First-principles data

formula  space group  system  observed  theory  remark  result
GaAlN₂  R3̄m  shear strain of +4.5% between the [0001] and [11̄00] directions  Al0.5Ga0.5N (alloy, P63mc): electron mobility 33.6 cm²/(V s) (film, doped, 1.4e+18 carriers per cm³, 295 K, Hall mobility, van der Pauw Hall effect); Al0.5Ga0.5N (alloy, wurtzite, P63mc): hole mobility 2.7 cm²/(V s) (film, 2.2e+17 carriers per cm³, p-type, Mg-doped, on AlN/sapphire template)  PBEsol on HSE06 bands with spin–orbit coupling  -  electron mobility at 300 K (mean over directions) 468.6 cm²/(V s); hole mobility at 300 K (mean over directions) 46.06 cm²/(V s)
PtAl  P4/nmm  -  -  HISS  doubtful: it includes the strain energy of another functional's geometry  energy relative to the P213 structure 132.6 meV/atom
Ag₂SrGeCl₆  R3  -  -  r2SCAN  -  lattice constant a 7.015 Å; lattice constant c 18.70 Å; density 3.680 g/cm³; mean distance to the nearest neighbour 2.644 Å
AgTlTe  P4/nmm  -  -  B1WC  -  computed band gap 1.1 eV
In₂Al₂AsSb₃  P4̄m2  -  -  TPSS  -  formation energy -0.1 eV/atom
silver indium telluride (AgInTe₂)  I4̄2m  -  AgInTe2 (I-42d): smallest direct gap 1.12 eV (300 K, absorption)  HSE06  -  computed smallest direct gap 1.754 eV
MnTlAl2  I4/mmm  -  -  HSE06  not the ground state  net magnetic moment 1.0 μB/atom
Zn2Sn2AsBi3  C2  -  -  LDA  -  density of states within about 0.4 eV of the Fermi level 0.090 states/eV per atom; highest zone-centre vibration of the computed cell 238.4 cm⁻¹
ZnNiH₃  Pm3̄m  -  -  HSE06  -  volume 7 Å³/atom
Y6Sb3Te2Se  C2/m  -  -  LDA+SOC  -  density of states within about 0.4 eV of the Fermi level 0.380 states/eV per atom
Hg₂SnSiP₄  I4̄  -  -  PBEsol  -  hole mass (harmonic mean over directions) 0.141 m_e; shear modulus (Hill average) 35.56 GPa; Young's modulus (Hill average) 92.00 GPa; elastic constant C11 106.8 GPa; elastic constant C12 56.90 GPa
half-Heusler lanthanum platinum bismuthide  -  -  -  PBEsol  -  formation energy -1.0 eV/atom
Au2Al  P63/mmc  -  -  LDA  -  volume 17 Å³/atom
KNa2P  Pmmn  +1.5% biaxial strain in the (001) plane  -  LDA  without LO-TO splitting  highest zone-center phonon frequency 235 cm-1
ZnSn2  Fm-3m  -  -  PET-OMat-S (machine-learned potential)  -  formation energy 0.0 eV/atom
Cd₄SnS₃Se₂  Imm2  -  -  r2SCAN  -  elastic Debye temperature 271.0 K
InAlO2  Cm  -  -  r2SCAN+rVV10  -  computed smallest direct gap 0.244 eV
KNaIn₂IBr₃  Pm  -  -  TASK  -  mean electron effective mass 0.85 m_e
V₃Ru  Pm3̄n  using the V₃Co cell parameters  -  HSE06  -  computed band gap 0.0 eV
TiNbMoZn  P4mm  uniaxial strain ∥ [001]: -3%  -  HSE06  without LO-TO splitting  highest zone-center phonon frequency 301 cm-1
MgTi2Cr  P4/mmm  on the lattice of MgTi2Mo  -  HSE06  -  density of states within about 0.2 eV of the Fermi level 0.448 states/eV per atom; mean Fermi velocity 2.048 10⁵ m/s
Ni5AuSn6  R-3  at 4 GPa  -  PBEsol  -  volume 17 Å³/atom
TaVWRu  P4mm  -  -  PBEsol  -  volume 15 Å³/atom
SrCa₂Cu  P4mm  -  -  PET-OMat-S (machine-learned potential)  without LO-TO splitting  highest zone-center phonon frequency 154 cm-1
Ca₂SeTe  R3̄m  -  -  PBEsol on HSE06 bands with spin–orbit coupling  -  electron mobility at 300 K (mean over directions) 76.11 cm²/(V s); electron mobility at 300 K (in the basal plane) 76.54 cm²/(V s); electron mobility at 300 K (along c) 75.27 cm²/(V s); hole mobility at 300 K (mean over directions) 63.61 cm²/(V s); hole mobility at 300 K (in the basal plane) 77.91 cm²/(V s); hole mobility at 300 K (along c) 35.02 cm²/(V s)
Sr₂PdAgP₂  P6̄m2  -  -  r2SCAN  -  density of states within about 0.2 eV of the Fermi level 0.202 states/eV per atom; Drude plasma energy (mean over directions) 3.697 eV; Drude plasma energy (in the basal plane) 4.527 eV; Drude plasma energy (along c) 0.146 eV; resistivity times mean free path, ρλ (mean over directions) 28.23 10⁻¹⁶ Ω m²; resistivity times mean free path, ρλ (in the basal plane) 18.83 10⁻¹⁶ Ω m²
Mg4TaNbN6  Cm  at 5 GPa  -  SCAN+rVV10  -  volume 12 Å³/atom
Cs₂NaZnF₆  Fm3̄m  at 4 gigapascals  -  SevenNet-l3i5 (machine-learned potential)  -  volume 16 Å³/atom
LiAuF4  I4/mcm  -  LiAuF4 (C2/c): volume 12.22 Å³/atom (diffraction)  PBEsol  -  volume 12 Å³/atom
V9Ti2Re  Cmmm  +1% biaxial strain in the (010) plane  -  PET-OMat-S (machine-learned potential)  -  energy relative to the unstrained cell 1.152 meV/atom; mean in-plane stress, positive in tension 1.302 GPa
Zr₂AgIn  P4/mmm  -  -  HSE06  -  lowest optical phonon at the zone centre (negative if imaginary) 94.27 cm⁻¹
calcium telluride (CaTe)  P6₃/mmc  -  CaTe (B1, Fm-3m): density 4.33 g/cm³  r2SCAN  -  density 4.245 g/cm³; mean distance to the nearest neighbour 3.203 Å; lattice constant a 4.454 Å; lattice constant c 7.637 Å; mean distance from the Ca site to its 6 nearest neighbours 3.203 Å